Computed values

[r²SCAN] (100)-oriented Ag3In surface [C2/m], d_slab = 5.0 Å: electron work function = 4.40 eV
[GGA-PBEsol] (001)-oriented rhodium silicide surface [P2_1/c], d_slab = 7.7 Å: electron work function = 4.90 eV
[RPBE] (010)-oriented h-TiAl2 surface, d_slab = 18.1 Å: electron work function = 3.88 eV
[GGA-PBE] (001)-oriented titanium nitride surface, d_slab = 8.3 Å: electron work function = 2.81 eV; vs observed: TiN (Fm-3m): work function 4.6 eV
[GGA-PBEsol] (10-10)-oriented ScCuSi surface [P-62m], d_slab = 11.0 Å: electron work function = 3.22 eV
[GGA-PBEsol] GeSSe, I_{S} defect in a sheet, 1 out of 12 (remark: doubtful): electron work function = 5.81 eV
[GGA-PBEsol] TiAl2N3 [Pmmn], (010) surface, 4.1 Å film: electron work function = 2.89 eV
[GGA-PBEsol] (010)-oriented orthorhombic platinum silicide surface, d_slab = 3.6 Å: electron work function = 5.02 eV; vs observed: PtSi (Pnma): work function 5.4 eV (300 K)
[r²SCAN] PdNiGeSi, (100)-oriented film, thickness ≈ 8 Å, indices referred to the ordered cell, Zr substituted for the outermost Ge: electron work function = 3.88 eV
[GGA-PBEsol] Hf3Si2 [P4/mbm], (100) surface, 10.5 Å film: electron work function = 3.88 eV
[SCAN] (111)-oriented rhodium surface, d_slab = 8.7 Å: electron work function = 5.16 eV; vs observed: work function 5.46 eV (single crystal, (111) face, recommended value from a review of measurements)
[r²SCAN] LaCu2Si2 [I4/mmm], (100) surface, 8.2 Å film: electron work function = 3.89 eV
[GGA-PBEsol] (010)-oriented MnP-type zirconium monotelluride surface [Pnma], d_slab = 5.6 Å: electron work function = 3.80 eV
[r²SCAN] (0001)-oriented CoNi2 surface [P-3m1], d_slab = 6.0 Å: electron work function = 4.69 eV
[r²SCAN] (100)-oriented FeCoNi surface [I4mm], d_slab = 3.7 Å: electron work function = 4.12 eV
[GGA-PBE] (11-20)-oriented Ti4C3N surface [R-3m], d_slab = 6.0 Å: electron work function = 3.38 eV
[GGA-PBEsol] L12 Ni3Fe [Pm-3m], (111) surface, 4.0 Å film: electron work function = 5.13 eV
[GGA-PBE] (10-11)-oriented trigonal tellurium surface [P3_221], d_slab = 11.6 Å: electron work function = 4.56 eV; vs observed: Te (hexagonal, P3121): work function 4.95 eV
[LDA] alpha-MoSi2 [I4/mmm], (100) surface, 8.0 Å film: electron work function = 5.14 eV; vs observed: MoSi2 (I4/mmm): work function 4.73 eV
[optB88-vdW] In [I4/mmm], (001) surface, 18.3 Å film: electron work function = 3.84 eV; vs observed: In (tetragonal, I4/mmm): work function 4.12 eV
[GGA-PBE] Fe2S3 [R-3c], (0001) surface, 6.9 Å film (remark: doubtful): electron work function = 4.42 eV
[LDA] (001)-oriented rock-salt niobium carbide surface, d_slab = 9.0 Å: electron work function = 3.93 eV; vs observed: NbC (Fm-3m): work function 3.8 eV
[PBE+D3(BJ)] hafnium ditelluride [P6_3mc], 2D slab, number of layers: 2: electron work function = 4.71 eV
[r²SCAN] (001)-oriented B20 RhSn surface, d_slab = 7.7 Å: electron work function = 4.48 eV
[GGA-PBE] molybdenum monocarbide, (11-20)-oriented film, thickness ≈ 7 Å, P substituted for the outermost C: electron work function = 4.49 eV
[GGA-PBEsol] Pd3In, (100) film, about 8 Å thick ({110} on the underlying tetragonal axes), with Tl for the outermost In: electron work function = 4.70 eV
[GGA-PBE] NbAs [I41md], (110) surface, 8.5 Å film: electron work function = 4.01 eV
[PW91] (001)-oriented TiGeSi surface [C2/c], d_slab = 6.5 Å: electron work function = 3.78 eV
[LDA] antimony phosphide [Aem2], 2D slab, number of layers: 4 (remark: doubtful): electron work function = 4.18 eV
[GGA-PBE] (100)-oriented TaWN2 surface [Imm2], d_slab = 4.4 Å: electron work function = 4.05 eV
[r²SCAN+D3(BJ)] (110)-oriented Li2AuGa surface [F-43m], d_slab = 4.4 Å (remark: doubtful): electron work function = 3.10 eV
[GGA-PBE] (001)-oriented cubic titanium carbide surface, d_slab = 10.7 Å: electron work function = 4.60 eV; vs observed: work function 3.8 eV ((001) face, experiment quoted from Oshima et al.)